{"compound": "ordered Sn₀.₂₅Si₀.₂₅Ge₀.₅", "space_group": "P3m1", "method": "HISS", "cell volume per atom [Å^3/atom]": 24.4}
{"compound": "Li₂GeO₃", "space_group": "P2₁2₁2₁", "observed": "Li2GeO3 (Cmc21): volume 10.66 Å³/atom (diffraction)", "method": "r2SCAN+D3(BJ)", "cell volume per atom [Å^3/atom]": 10.8}
{"compound": "YHSSe", "space_group": "P21/m", "method": "MACE-MPA-0 (machine-learned potential)", "cell volume per atom [Å^3/atom]": 21.1}
{"compound": "LiCNS", "space_group": "R3m", "method": "GGA-PBEsol", "minimum optical phonon frequency ω_min at the Γ point (imaginary modes negative) [1/cm]": 98.77, "mean electronic dielectric constant ε∞": 2.583, "n_avg (long-wavelength limit, mean over directions)": 1.607, "birefringence (ne − no)": 0.342}